C8H6Br4 (P-1): theory against experiment

Volume: calculated: SevenNet-0+D3(BJ) (machine-learned potential) 14.26 Å³/atom; r²SCAN+rVV10 14.33 Å³/atom; PET-OMAD-S+D3(BJ) (machine-learned potential) 13.65 Å³/atom; rVV10 14.34 Å³/atom; r²SCAN+D3(BJ) 14.59 Å³/atom; HSE06+D3 15.45 Å³/atom; r²SCAN+D4 14.75 Å³/atom; DFT (LDA) 13.14 Å³/atom | expt.: 14.70 Å³/atom (100 K, diffraction)